Task: estimate the GFN1-xTB (tight binding) result for B6N5As (space group Amm2) (remark: doubtful: it relaxed to a cell whose proportions differ from the given one's by over 8%).
Answer: V/N 9.6 Å3/atom

Q: What does MACE-MPA-0 (machine-learned potential) give for ordered In0.8Ga0.2P0.4As0.6 (space group R3m, rhombohedral) (-0.5% biaxial strain parallel to (11-20))?
A: The E(ε) − E(0) is 0.454 meV atom⁻¹ and the half-trace of the in-plane stress tensor (compression negative) is -0.532 GPa.

As measured, PrOCl (P4/nmm) has a volume of 18.63 Å³/atom (diffraction).
Task: estimate the PET-OMat-S (machine-learned potential) result for PrOCl (space group P4/nmm).
Answer: V/N 19.3 Å3/atom

In the lab, AlN (P63mc) shows a bulk modulus of 210.1 GPa (wurtzite, Brillouin scattering).
Task: estimate the DFT-PBE result for AlN.
Answer: bulk modulus B_0 193 GPa

Q: What does PET-OMat-S (machine-learned potential) give for ordered In0.2Sc0.8N (space group R-3m, rhombohedral) (remark: without LO-TO splitting)?
A: The highest-frequency Γ mode without LO–TO splitting is 630 cm⁻¹.

When CdSnAs2 (I-42d) is measured, the Young's modulus is 75.3 GPa.
Q: What does PET-OMat-S (machine-learned potential) give for chalcopyrite CdSnAs2 (space group I-42d, tetragonal)?
A: The G_H is 19.10 GPa, the Young's modulus E in the Hill approximation is 49.82 GPa, the second-order elastic constant C11 is 57.18 GPa, the second-order elastic constant C12 is 33.75 GPa, the second-order elastic constant C13 is 35.17 GPa and the second-order elastic constant C33 is 58.39 GPa.

Task: estimate the MACE-MPA-0 (machine-learned potential) result for GaCrO3 (space group R3c).
Answer: second-order elastic constant C44 81.49 GPa, Poisson's ratio (Voigt–Reuss–Hill average) 0.316, longitudinal acoustic velocity (polycrystalline average) 7.591 km s⁻¹, transverse wave speed c_T in a polycrystalline solid 3.939 km s⁻¹ and θ_D from the mean sound velocity 606.2 K

Q: What does DFT-PBE give for a 2D form of W2MoTe2SSe3 (biaxially strained in plane by -0.75%) (remark: doubtful)?
A: The EA is 3.48 eV.

Task: estimate the DFT-PBEsol result for PbRuO3 (space group I4/mcm) (remark: doubtful).
Answer: V/N 12.1 Å3/atom

Q: What does DFT (r2SCAN) give for YTi2CoH6 (space group Amm2) (remark: doubtful: it includes the strain energy of another functional's geometry)?
A: The ΔE_f is -0.30 eV per atom.

Measurements on CuBr (F-43m) find a volume of 23.03 Å³/atom (diffraction).
Task: estimate the r²SCAN+D3(BJ) result for NaCl-type CuBr.
Answer: V/N 18.9 Å3/atom

Task: estimate the WC result for tetragonal WSi2 (space group I4/mmm, tetragonal) (-3.6% biaxial strain parallel to (001)) (remark: doubtful: differences from other cells or methods may come from unequal k-meshes, smearings or other settings).
Answer: lowest zone-centre optic mode frequency (negative when imaginary) 299.3 cm⁻¹

In the lab, Sb2Te3 (R-3m) shows a volume of 31.24 Å³/atom (diffraction).
Task: estimate the PET-OMat-S+D3(BJ) (machine-learned potential) result for beta-Sb2Te3.
Answer: V/N 31.1 Å3/atom

Q: What does PBE0@PBE give for a 2D form of HfSn2S5Se?
A: The EA is 4.91 eV.

Q: What does PBEsol+U give for BaEu3O4 (space group Pm-3m, cubic)?
A: The net magnetization is 2.62 Bohr magnetons per atom.

Task: estimate the RPBE result for Hf2ZrVSi4 (space group Pmm2, orthorhombic).
Answer: D(E) averaged from about 0.2 eV below to about 0.2 eV above E_F 0.509 states/eV per atom

Q: What does HSE06@PBE give for Ge2Si (space group P3m1, trigonal) (-1.5% strain applied along the [11-20] axis)?
A: The calculated direct gap E_g,dir is 1.131 eV.

Q: What does DFT-PBE give for rutile SnO2 (space group P42/mnm) (+2% biaxial strain in the (001) plane, other dimensions held)?
A: The hole conductivity effective mass (directional harmonic mean) is 1.531 m₀ and the half-trace of the in-plane stress tensor (compression negative) is 6.121 GPa.

Task: estimate the optB88-vdW result for RbLiO (space group P63/mmc, hexagonal).
Answer: bulk modulus B_0 45 GPa

Q: What does MACE-MPA-0 (machine-learned potential) give for KPdIn (space group F-43m, cubic) (at 1.5 GPa)?
A: The V/N is 27.7 Å3/atom.

Q: What does rev-vdW-DF2 give for ZnC2S4 (space group P21/c, monoclinic) (uniaxial ε_[001] = -1.5%, ε_⊥ = 0)?
A: The D(E) averaged from about 0.4 eV below to about 0.4 eV above E_F is 0.272 states/eV per atom, the E(ε) − E(0) is 0.862 meV atom⁻¹ and the tension-positive uniaxial stress is -0.625 GPa.

Q: What does WC give for AgBiTa4O12 (space group P-1, triclinic)?
A: The electron band mass is 3.74 m₀.

Q: What does DFT (LDA) give for KSbS2 (space group R-3m, rhombohedral)?
A: The electron band mass is 0.23 m₀.

Q: What does DFT-PBEsol give for Hf3NbC4 (space group Pm-3m, cubic)?
A: The bulk modulus B_0 is 273 GPa.